First-principles data

Calculations on Ba3Ti3O6(BO3)2 (space group P31m) with r²SCAN yield a calculated energy band gap of 3.04 eV. With rev-vdW-DF2, we obtain for moncheite (PtTe2) a formation enthalpy of -0.38 eV per atom. As measured, PtTe2 (P-3m1) has a formation enthalpy of -14 kcal/mol (298 K). With QSGW with the vertex, we obtain for zinc-blende BP (space group F-43m) a bandgap E_g (QSGW + vertex) of 2.25 eV and a lowest direct QP bandgap (QSGW incl. vertex correction) of 4.61 eV. Measurements on it find a band gap of 2.1 eV (indirect). Measurements on BP (F-43m) find a smallest direct gap of 4.25 eV (film, photo- and electroreflectance). With an independent-particle absorption spectrum (r²SCAN, shifted to HSE06's gap), we obtain for BaSrS2 (space group R-3m) (gap: HSE06, wavelength: 589, thickness: 500) a calculated optical absorption edge minus bandgap of 0.33 eV, a spread in the absorption edge across light polarizations of 0.01 eV, an absorption coefficient at 589 nm of 0.00 per μm, a theoretical maximum solar cell efficiency for a film 500 nm thick of 0.9 %, a n(589 nm) of 2.17 and a 589 nm birefringence of 0.006. With r²SCAN+D4, we obtain for TeIBr (space group P21/m) a theoretical density of 5.22 g cm⁻³ and an energy relative to competing phases of 58 meV/atom. Calculations on SrLaSb (space group I4/mmm) with r²SCAN+rVV10 yield an atomic volume of 34.3 Å3/atom. Calculations on NaZrTcH6 (space group R-3m) with r²SCAN yield a theoretical density of 4.41 g cm⁻³, an energy relative to competing phases of 6 meV/atom and a cohesive energy of 3.42 eV per atom. Calculations on Au3NbTe4 (space group P-43m) with r²SCAN yield a theoretical density of 8.01 g cm⁻³, an energy relative to competing phases of -41 meV/atom and a cohesive energy of 3.52 eV per atom. Calculations on LiMg2Pt2 (space group Immm) with PBEsol, harmonic yield a lowest Γ-point optical phonon frequency (PBEsol, negative if imaginary) of 75 cm-1, a GGA-PBEsol frequency of the top Gamma-point phonon excluding the LO shift of 542 cm-1, a PBEsol-calculated frequency of the lowest-lying cell-doubling phonon (negative for an unstable mode) of 15 cm-1, a GGA-PBEsol frequency of the leading phonon instability (negative, 0 if absent) of 0 cm-1, a maximum lattice vibrational frequency at the PBEsol level of 551 cm-1 and an average phonon wavenumber in GGA-PBEsol of 203 cm-1. With Boltzmann equation in PET-MAD, on a structure that the potential relaxed and DFT didn't, we obtain for Li3LuAs2 (space group P-3m1) (temperature: 300) a relative weight of the Wigner coherence term in κ_lat at 300 K (BTE with an ML interatomic potential) of 4 %, a 4-phonon scattering normalised by total scattering for heat-transporting modes at 300 K (phonon Boltzmann equation, MLFF) of 11 % and a phonon mean free path at which the normalized cumulative κ_L reaches 0.5 (BTE with an MLFF, T = 300 K) of 57.8 nm. With vdW-DF-cx, we obtain for Bi3TeI (space group R3m) a net magnetic moment μ of 0.00 μB per atom. Calculations on RhTe6I3 (space group R-3c) with r²SCAN+D4 yield an electron effective mass of 0.34 m_e. Calculations on CsIO3 (space group I-43m) with r²SCAN+rVV10 yield a theoretical density of 5.18 g cm⁻³, an energy relative to competing phases of -85 meV/atom and a cohesive energy of 3.24 eV per atom. Experimentally, CsIO3 (phase not stated) has a density of 4.85 g/cm³ (298 K). With HSE06, on the structure from r²SCAN+rVV10, we obtain for Ba2ZrTiS6 (space group I4/m) a high-frequency dielectric constant (HSE06) of 9.56. With r²SCAN, we obtain for CsBrCl4 (space group C2/m) a calculated minimum direct energy gap of 2.61 eV. Calculations on Li6PCl3 (space group P3m1) with GGA-PBE yield a formation enthalpy of -1.37 eV per atom.